Simulation summary

## rock-salt germanium telluride, under 4 GPa
GGA-PBEsol results
remark: doubtful: the gap is so narrow that the bands may be crossed or inverted
calculated smallest direct gap: 0.080 eV

## Sr2Cu2CdGe3 (Amm2)
PET-OMAD-S (machine-learned potential) results
volume: 21.2 Å³/atom

## W3Zr2Nb3 (Immm, no. 71)
HISS results
volume: 18.1 Å³/atom

## InRh2Ta2 (I4/mmm, no. 139)
HSE12s results
density of states within about 0.2 eV of the Fermi level: 0.418 states/eV per atom

## Cu3Au-type Ir3Nb
PET-OMat-S (machine-learned potential) results
bulk modulus: 290 GPa

## CaTi2O5 (P-1), on the lattice of CaGe2O5
r²SCAN results
remark: doubtful
hole mass (harmonic mean over directions): 1.379 m_e

## TiMn4Mo5 (P4/mmm)
r²SCAN results
remark: doubtful
transverse speed of sound in a polycrystal: 2.357 km/s
elastic Debye temperature: 324.1 K

## GaMn6Ge (P4/mmm, no. 123)
PBEsol+DMFT results
remark: not the ground state
largest lasting moment of a d shell in the paramagnet: 2.188 μB
largest instantaneous moment of a d shell: 2.752 μB

## NaO2Cl (C2/c, no. 15)
GGA-PBEsol results
elastic Debye temperature: 289.3 K

## ZnPdLa2Sb2O2 (P-4m2, no. 115), same cell size and shape as La2PdZnAs2O2
HSE results
calculated band gap: 0.00 eV

## Ru5Cr (P-62m, no. 189)
LDA results
density of states within about 0.2 eV of the Fermi level: 0.873 states/eV per atom

## Ca3Ga4Si2 (C2/m)
PET-MAD-S 1.6 (machine-learned potential) results
formation energy: -0.57 eV/atom

## Ba4PbSeI2 (P2/m), -3% biaxial strain in the (001) plane
PET-OMat-S+D3(BJ) (machine-learned potential) results
volume: 41.7 Å³/atom

## CdCu2SiSe3Te (Cm, no. 8)
GGA-PBEsol results
calculated band gap: 0.30 eV

## BeSe2 (Pnnm, no. 58)
PBE0 results
volume: 17.5 Å³/atom

## SnMn (C2/m, no. 12)
AM05 results
density of states within about 0.2 eV of the Fermi level: 0.869 states/eV per atom
spin polarisation near the Fermi level: -42.01 %
largest spin moment on one atom: 3.101 μB

## 2H-CuYO2 (P63/mmc, no. 194)
r²SCAN results
lattice constant a: 3.531 Å
lattice constant c: 11.37 Å
density: 4.991 g/cm³
mean distance to the nearest neighbour: 1.933 Å
shortest distance from Cu to its first shell of neighbours: 1.816 Å
longest distance from Cu to its first shell of neighbours: 1.816 Å
measured: a = 3.522, c = 11.42 Å (powder)

## ScAuPb5 (P4/mmm)
LDA results
density of states within about 0.2 eV of the Fermi level: 0.667 states/eV per atom

## NbTaZr (P3m1, no. 156)
HSE12s results
density of states within about 0.2 eV of the Fermi level: 1.070 states/eV per atom
mean Fermi velocity: 3.720 10⁵ m/s

## Nb2PdSe6 (C2/m, no. 12), (100) plane strained biaxially by -1.5%
r2SCAN+D3(BJ) results
longest distance from Nb to its first shell of neighbours: 2.640 Å
strain normal to the (100) plane: 1.427 %

## BaCa4Bi2O2 (Pmm2)
HSE results
calculated smallest direct gap: 0.931 eV

## Cu6TiY2 (P6/mmm, no. 191)
MACE-MPA-0 (machine-learned potential) results
formation energy: -0.13 eV/atom

## CdPd2Sc (Fm-3m, no. 225)
HSE results
calculated band gap: 0.00 eV

## AlRe8Ti3 (P3m1, no. 156), (0001) plane strained biaxially by -3%
GGA-PBEsol results
energy relative to the unstrained cell: 40.88 meV/atom
mean in-plane stress, positive in tension: -14.46 GPa